Computed values

compound & space group & case & functional & remark & result & expt. \\
\hline
rhombohedral V$_{3}$MoO$_{6}$ & R3 & +2.4% biaxial strain in the (0001) plane & PET-OMat-S (machine-learned potential) & - & volume 11.4 Å³/atom & - \\
hexagonal dinickel silicide & - & at 6 GPa & LDA & - & density of states within about 0.2 eV of the Fermi level 0.537 states/eV per atom & - \\
half-Heusler MgAuSn & F$\bar{4}$3m & at 1.5 GPa & PBE & without LO-TO splitting & highest zone-center phonon 204 cm-1 & - \\
MoRu2Al & Fm-3m & - & PBE & - & elastic constant C44 108.9 GPa; Poisson's ratio (Hill average) 0.344; longitudinal speed of sound in a polycrystal 6.158 km/s; transverse speed of sound in a polycrystal 3.004 km/s; elastic Debye temperature 414.1 K & - \\
hexagonal Cs$_{2}$Mn$_{3}$N$_{2}$Se & P6/mmm & - & MACE-MPA-0 (machine-learned potential) & not the ground state & volume 29.6 Å³/atom & - \\
monoclinic ZnIn$_{6}$SiN$_{8}$ & Pm & - & GFN1-xTB (tight binding) & without LO-TO splitting & highest zone-center phonon 734 cm-1 & - \\
CaMnPb2 & I4/mmm & on the lattice of SrMnPb2 & PBEsol & - & magnetic moment 0.98 μB/atom & - \\
monoclinic Ag$_{3}$CuAu$_{2}$Sn$_{2}$ & Pm & - & PET-OMat-S (machine-learned potential) & - & shear modulus (Hill average) 16.84 GPa; Young's modulus (Hill average) 47.01 GPa; Poisson's ratio (Hill average) 0.395; longitudinal speed of sound in a polycrystal 2.949 km/s; transverse speed of sound in a polycrystal 1.227 km/s; elastic Debye temperature 155.2 K & - \\
orthorhombic GaVS$_{4}$ & Cmcm & -1.6% biaxial strain in the (001) plane & PBEsol & - & lattice constant a 6.720 Å; lattice constant b 9.854 Å; lattice constant c 7.153 Å; density 3.490 g/cm³; mean distance to the nearest neighbour 2.177 Å; shortest distance from V to its first shell of neighbours 2.079 Å & - \\
trigonal LiMgGa$_{2}$Ge$_{2}$ & P3m1 & - & PBEsol & - & density of states within about 0.2 eV of the Fermi level 0.289 states/eV per atom & - \\
tetragonal germanium dioxide & I4$_{1}$/amd & - & PW91 & - & calculated band gap 1.97 eV & GeO2 (rutile, P42/mnm): band gap 4.6 eV (single crystal, spectroscopic ellipsometry) \\
monoclinic Pb$_{4}$SnTe$_{5}$ & C2/m & - & PW91 & doubtful & hole mass (harmonic mean over directions) 0.087 m_e & - \\
rhombohedral Cd$_{2}$AsI & R3m & - & SevenNet-l3i5+D3(BJ) (machine-learned potential) & - & elastic constant C11 52.78 GPa; elastic constant C12 34.33 GPa; elastic constant C13 16.47 GPa; elastic constant C33 34.28 GPa; elastic constant C44 -0.38 GPa & - \\
BiSb3Se2Te4 & Cm & +1.6% biaxial strain in the (001) plane & MACE-MPA-0 (machine-learned potential) & - & energy relative to the unstrained cell 1.613 meV/atom; mean in-plane stress, positive in tension 0.463 GPa & - \\
rhombohedral Co$_{3}$RuGeSi$_{3}$ & R3 & - & PBE & - & density of states within about 0.2 eV of the Fermi level 0.558 states/eV per atom; spin polarisation near the Fermi level -54.88 %; largest spin moment on one atom 0.316 μB & - \\
trigonal InGa$_{2}$P$_{3}$ & P3m1 & - & r²SCAN & - & calculated smallest direct gap 1.493 eV & - \\